First-principles data

cobalt(IV) fluoride (R-3) by r2SCAN+U → theoretical direct band gap 1.16 eV
Na6MnSe4 (P63mc) by r2SCAN+rVV10 → volume 24 Å3/atom [experimental value: volume 25.35 Å³/atom (diffraction)]
RbInS2 (I4/mcm) by r²SCAN → total magnetic moment per atom 0.0 μB per atom
V3Al (Pm-3n), no spin by r²SCAN → volume 14 Å3/atom
anhydrous cadmium sulfate (R-3) by r2SCAN+rVV10 → total magnetic moment per atom 0.0 μB per atom
TaBO4 (I41/a) by r2SCANh → theoretical VBM–CBM gap 4.5 eV
CeFe10Si2 (C2/m) by r²SCAN → theoretical VBM–CBM gap 0.0 eV
La2NBr3 (Ibam) by r2SCAN+rVV10 → mass per unit volume 5.42 g/cm³, energy of cohesion 5.18 eV/atom
ZnScGaO4 (R3m) by HSE06 → formation energy -2.5 eV/atom
Er2NiSb2 (P-4m2) by r²SCAN → mass per unit volume 8.81 g/cm³, electronic DOS g(EF) 0.143 per eV per atom
ThFeSi (I41md) by r²SCAN → volume 20 Å3/atom
sodium zinc orthosilicate (Pc) by HSE06 → volume 13 Å3/atom [experimental value: volume 12.51 Å³/atom (diffraction)]
Li2CdGeS4 (Pmn21) by r²SCAN → optical dielectric constant calculated with r2SCAN 4.55
TaB (Cmcm) by PBE → modulus of rigidity (G) 213.9 GPa, modulus of elasticity in tension 514 GPa
Cu3MnO5 (C2221), transition: Curie by LDA force theorem, Monte Carlo → Curie temperature from the magnetic force theorem 159 K
Tl2VO3 (I4mm) by r2SCAN+rVV10 → total magnetic moment per atom 0.0 μB per atom
LaAcNiGaO6 (Cm) by r2SCAN+U → formation energy -2.7 eV/atom
Li2PdBi (F-43m) by r²SCAN → total magnetic moment per atom 0.0 μB per atom
FeNiSi2 (P21) by r²SCAN → volume 11 Å3/atom
Hg4O2BrF (C2) by HSE06 → theoretical VBM–CBM gap 1.8 eV
IrPSe (P213) by HSE06 → theoretical direct band gap 2.75 eV
TaIrGe (P63mc), spin polarisation off by r²SCAN → formation energy -0.5 eV/atom
Pt2BeAl (P4/mmm) by r²SCAN → formation energy -0.9 eV/atom
CrVWO6 (P42nm) by r2SCAN+rVV10 → mass per unit volume 6.82 g/cm³, decomposition energy (negative if stable) -2 meV/atom, energy of cohesion 6.31 eV/atom
ScZrMn4 (P-3m1) by r²SCAN → total magnetic moment per atom 0.0 μB per atom
Co3ZnC (Pm-3m) by r²SCAN → total magnetic moment per atom 0.0 μB per atom
Li2CoSnO4 (P2/c), pair: Co Li by a learned potential, in random cells that it relaxed and DFT didn't → ordering energy from a machine-learning potential, with cells relaxed by the potential rather than by DFT 20 meV/atom
Th3Al2C2 (I4/mmm) by r²SCAN → formation energy -0.5 eV/atom
ordered Zr0.25Ti0.75Fe2 (P-4m2) by r²SCAN → mass per unit volume 6.89 g/cm³, decomposition energy (negative if stable) 3 meV/atom, energy of cohesion 4.97 eV/atom, electronic DOS g(EF) 0.67 per eV per atom
Cs5CoO4 (I-4) by PBE → maximum local moment m_max 2.67 μ_B, saturation magnetic polarisation Js 0.13 T, abs(P(EF)) 86 %, magnetic energy difference ΔE = E_other − EFM (lowest-energy other order) 18 meV per magnetic atom
potassium hexachlorotechnetate(IV) (Fm-3m) by HSE06+D3 → formation energy -1.6 eV/atom
FeGaF6 (Imma) by PBE+U → maximum local moment m_max 4.02 μ_B, saturation magnetic polarisation Js 0.00 T, magnetic energy difference ΔE = E_other − EFM (lowest-energy other order) -50 meV per magnetic atom